Simulation summary

## TiWB4 [P6/mmm]
r²SCAN results
net spin moment: 0.00 Bohr magnetons per atom

## Li2 Nb1 O3 [C2/m]
r²SCAN results
E_f: -2.54 eV atom⁻¹

## Re1 Zn1 [P-6m2]
r²SCAN results
Allen-Dynes logarithmic average frequency ω_ln calculated with the r2SCAN functional: 15.0 meV
λ_L (clean limit, r2SCAN): 57 nm
intrinsic coherence length ξ_0 from r²SCAN: 110 nm
r2SCAN superconducting gap anisotropy on the Fermi surface: 82 %
λ_ep⟨(ħω)²⟩ with the r²SCAN functional: 184 meV²

## P1 Pt5 Y1 [P4/mmm]
linear response in PBEsol results
total EPC strength: 0.19

## CsNaPdC2 [Pmm2]
r²SCAN results
net spin moment: 0.00 Bohr magnetons per atom

## Nb1 O6 Sb1 Ti1 [Cc]
an independent-particle absorption spectrum (r2SCAN, shifted to HSE06's gap) results
birefringence at a wavelength of 589 nm: 0.094
refractive index at a wavelength of 589 nm: 2.44
calculated optical absorption edge minus bandgap: 0.08 eV

## Cu4 Si4 Y1 Zr1 [P4/mmm]
r²SCAN results
ρ: 6.10 g/cc
decomposition energy ΔE_d (compound minus competing phases): 12 meV per atom
crystal binding energy relative to isolated atoms: 4.96 eV atom⁻¹
DOS at the Fermi level: 0.22 per eV per atom

## Cd1 K6 O4 [P63mc]
an independent-particle absorption spectrum (r2SCAN, shifted to HSE06's gap) results
birefringence at a wavelength of 589 nm: 0.009
refractive index at a wavelength of 589 nm: 1.82
calculated optical absorption edge minus bandgap: 0.02 eV

## B2O3 (diboron trioxide) [P63/mcm]
r2SCAN+rVV10 results
average volume per atom: 13.2 A^3/atom
experiment: B2O3 (P3121): volume 9.05 Å³/atom (diffraction)

## K2Na3NpO6 [C2/m]
r²SCAN results
net spin moment: 0.00 Bohr magnetons per atom

## zircon-type lutetium orthoarsenate
r²SCAN results
clamped-ion dielectric permittivity ε(∞): 3.42
lowest zone-center optical phonon frequency: 98 cm⁻¹
maximum zone-center phonon frequency with LO-TO splitting: 937 cm⁻¹

## Lu1 Rh3 [Pm-3m]
r2SCAN+rVV10 results
net spin moment: 0.00 Bohr magnetons per atom

## Pt2 Te3 [R-3m]
r2SCAN+rVV10 results
ρ: 10.70 g/cc
decomposition energy ΔE_d (compound minus competing phases): -2 meV per atom
crystal binding energy relative to isolated atoms: 4.37 eV atom⁻¹
DOS at the Fermi level: 0.26 per eV per atom

## IrSBr [Pmmn]
r2SCAN+rVV10 results
ρ: 7.67 g/cc
decomposition energy ΔE_d (compound minus competing phases): 25 meV per atom
crystal binding energy relative to isolated atoms: 4.49 eV atom⁻¹

## NaCoC4O4 [P-43m]
r²SCAN results
net spin moment: 0.00 Bohr magnetons per atom

## CsTlO [P3m1]
r2SCAN+rVV10 results
E_f: -1.04 eV atom⁻¹

## LaAuAl4Si2 [R-3m]
r²SCAN results
average volume per atom: 20.4 A^3/atom

## Ba3Ga3TaSi2O14 [P321]
r²SCAN results
average volume per atom: 14.3 A^3/atom
experiment: volume 14.17 Å³/atom (298 K, diffraction)

## Lu2O2IBr [P4/nmm]
r²SCAN results
minimum energy separation to the next conduction band for states near the CBM: 0.00 eV
smallest energy separation to the next band among states near the valence band maximum: 0.00 eV
⟨m_h*⟩ parallel to the layers (r²SCAN): 0.46 m_e

## Br3 Cl3 Li4 Na2 [P3m1]
r²SCAN results
static dielectric constant ε_0: 5.1

## KBrO3 [R3m]
r²SCAN results
static dielectric constant ε_0: 6.3
experiment: static permittivity 7.3 (298 K, at 2 MHz)

## Li2MgPt [F-43m]
r²SCAN results
electrical resistivity due to phonon scattering at 300 K in the direction of highest conductivity, calculated with r²SCAN: 11.48 μΩ cm
resistivity ratio of the least conductive to the most conductive direction at the r2SCAN level: 1
phonon-limited resistivity at 77 K from the Ziman formula (r2SCAN): 2.02 μΩ cm
temperature coefficient of the phonon-limited resistivity at 300 K in r2SCAN: 0.37 % per K
r2SCAN Drude scattering time τ at 300 K: 11.5 fs
unscreened plasma frequency ω_p from the r²SCAN functional: 6.08 eV

## barium monoferrite (BaFe2S4) [I4/m]
HSE results
calculated direct gap E_g^dir: 2.66 eV

## Pt1 Se1 Sn1 [Pca21]
r²SCAN results
ρ: 10.35 g/cc
decomposition energy ΔE_d (compound minus competing phases): -105 meV per atom
crystal binding energy relative to isolated atoms: 4.46 eV atom⁻¹

## Br2 Cs1 Ga1 O1 [Pnma]
HSE results
calculated direct gap E_g^dir: 5.02 eV

## CaHgCl4 [I41/a]
r2SCAN+rVV10 results
ρ: 4.22 g/cc
crystal binding energy relative to isolated atoms: 3.17 eV atom⁻¹

## SeO2 (selenious anhydride) [Pmc21]
r²SCAN results
ρ: 4.16 g/cc
decomposition energy ΔE_d (compound minus competing phases): 8 meV per atom
crystal binding energy relative to isolated atoms: 3.43 eV atom⁻¹
experiment: SeO2 (selenolite, P42/mbc): density 4.162 g/cm³

## Ag1 Ba4 P1 Pb1 [P4/mmm]
isotropic Eliashberg theory in PBEsol results
superconducting critical temperature T_c from the isotropic Eliashberg equations: 0.0 K

## LiBS2 (lithium metathioborate) [I-42d]
Pollmann-Büttner model on r2SCAN, with the ions' screening results
E_b (direct exciton, electronic + ionic screening): 0.0724 eV
direct exciton radius including ionic screening: 13.2 angstrom

## LaIn3O6 [R3]
HSE results
E_f: -2.06 eV atom⁻¹

## Ag1 Cl5 Cs2 Ge1 [Ima2]
r²SCAN results
electron density-of-states effective mass: 1.68 m_e
lightest principal electron mass: 0.48 m_e
m*_e along the heaviest axis: 1.55 m_e
energy of the next band above the CBM at the same k-point, relative to the CBM: 0.04 eV
m*_DOS,h: 6.78 m_e
m_h* along the lightest direction: 1.26 m_e

## Cu2 Rb1 S4 Ta1 [Pma2]
r²SCAN results
E_f: -1.01 eV atom⁻¹